WC run on trigonal Ta2NbTiN4 (No. 156), (0001) plane strained biaxially by +1% finished: DOS within ~0.4 eV of E_F = 0.316 states/eV per atom
DFT (r2SCAN) run on elpasolite Cs2LiYCl6, uniaxial strain ε = +2% along [110] finished: calculated band-gap energy = 5.4 eV; vs experimental value: unstrained Cs2LiYCl6 (Fm-3m): band gap = 7.5 eV (estimate from optical spectroscopy)
SevenNet-l3i5 (machine-learned potential) run on trigonal ordered CdS0.5Se0.5 (No. 156) finished: volume per atom = 28 Å³/atom
DFT-PBEsol run on Ti3CuAl2 (P2/m), +6.75% shear strain between [001] and [010] finished: DOS within ~0.4 eV of E_F = 0.961 states/eV per atom, strain energy = 13.95 meV/atom, σ_shear = 4.349 GPa
MS2 run on orthorhombic TaW2MoP4 (No. 38) finished: calculated band-gap energy = 0.0 eV
PET-OMat-S (machine-learned potential) run on rhombohedral Mg2TiGeO6 (No. 146) finished: polycrystalline shear modulus in the Voigt-Reuss-Hill approximation = 81.90 GPa, modulus of elasticity (Hill average) = 210.2 GPa, elastic tensor component C11 = 310.8 GPa, elastic tensor component C12 = 130.0 GPa, elastic tensor component C13 = 85.97 GPa, elastic tensor component C33 = 247.4 GPa
DFT-PBE run on trigonal ordered MoSSe0.5Te0.5 (No. 156) finished: calculated minimum vertical band gap = 0.548 eV
PBE+D3(BJ) run on WMoS4 (C2/m), at 6 GPa finished: calculated band-gap energy = 0.5 eV; vs experimental value: WMoS4 (alloy, P63/mmc) at ambient pressure: band gap = 1.4 eV (photoluminescence at ambient conditions)